* tetragonal PtPd<sub>4</sub>Cu<sub>4</sub>(100) surface (space group I4/mmm), 8.0 Å film: DFT (r2SCAN) E<sub>surf</sub> 1.73 J/m^2
* SmPt2Ge2 (space group #129): DFT (r2SCAN) cell volume per atom 19.1 A^3/atom
* Ru2Ni (space group Cmcm), (001) surface, 10.5 Å film: rVV10 density of states N(E) averaged over approximately E<sub>F</sub> ± 0.2 eV 1.242 states/eV per atom
* monoclinic CuAgCdGeS<sub>2</sub>Se<sub>2</sub> (space group C2): SCAN0 (remark: doubtful: it includes the strain energy of another functional's geometry) mixing enthalpy with respect to Fmm2 Cu<sub>2</sub>CdGeS<sub>2</sub>Se<sub>2</sub> and Fmm2 Ag<sub>2</sub>CdGeS<sub>2</sub>Se<sub>2</sub> 2.121 meV atom⁻¹
* orthorhombic LaY<sub>4</sub>P<sub>5</sub>(100) surface (space group Immm), 8.0 Å film: hybrid DFT (HSE06) calculated bandgap energy 0.44 eV
* orthorhombic GeSi<sub>3</sub>(001) surface (space group Pmmn), 21.9 Å film, hydrogen-capped: SCAN (remark: doubtful: it includes the strain energy of another functional's geometry) E<sub>surf</sub> with the bulk solid and H<sub>2</sub> molecules as reference states 0.614 J/m^2
* monoclinic FePd<sub>4</sub>Co<sub>4</sub> (space group C2/m): PBEsol+DMFT largest long-lived d-shell local moment in the paramagnetic state 2.805 Bohr magnetons, largest equal-time local magnetic moment of any d shell 2.945 Bohr magnetons
* LiNO3 (lithium nitrate) (space group C2/c, #15), chlorine substitutional on oxygen (ClO), 1 in 18: DFT (r2SCAN) net spin magnetisation per cell 1 Bohr magnetons, largest on-site spin moment 0.311 Bohr magnetons
* trigonal Ba<sub>3</sub>Hf<sub>2</sub>ZrO<sub>9</sub> (space group P-3m1), Cl on the O site (Cl<sub>O</sub>) (next to 1 Hf and 1 Zr), 1 in 18: DFT-LDA (remark: doubtful: it includes the strain energy of another functional's geometry) substitution energy E<sub>sub</sub> 4.38 eV
* Au5Ag4Al (space group P4/mmm), (110) surface, 4.2 Å film: hybrid DFT (HSE06) (remark: doubtful: it includes the strain energy of another functional's geometry) E<sub>surf</sub> 0.92 J/m^2
* Pd2AuAl (space group P4/mmm), Li substituting for Pd, 1 in 16: r2SCAN+SOC density of states N(E) averaged over approximately E<sub>F</sub> ± 0.4 eV 0.313 states/eV per atom
* orthorhombic SrSnO3 (space group Pnma), S substituting for O (5-fold site), 4.17% S: hybrid DFT (HSE06) calculated largest gap near E<sub>F</sub> 2.964 eV, calculated energy gap between occupied and unoccupied states 2.964 eV; vs experimental value: undoped SrSnO3 (Pnma): band gap = 4.1 eV
* SrTiO3 (space group R3m): hybrid DFT (HSE06) a-axis lattice constant 5.512 Å, c lattice constant 6.764 Å, calculated density 5.136 g/cm^3, average nearest-neighbor distance 2.051 Å, average distance from Sr to its 12 nearest neighbors 2.759 Å; vs experimental value: SrTiO3 (cubic perovskite, Pm-3m): density = 5.116 g/cm³ (X-ray density)
* cubic Bi<sub>2</sub>Pd (space group Pa-3), Sn on the Bi site (Sn<sub>Bi</sub>), 1 in 16: MS-PBEl density of states N(E) averaged over approximately E<sub>F</sub> ± 0.4 eV 0.479 states/eV per atom
* Pt4SnGe3Se4 (space group P1): DFT (PBEsol) ΔH<sub>f</sub> -0.59 eV atom⁻¹
* trigonal InGaSTe (space group P-3m1), free-standing 2D crystal, 3 layers: HSE06+D3 calculated bandgap energy 0.62 eV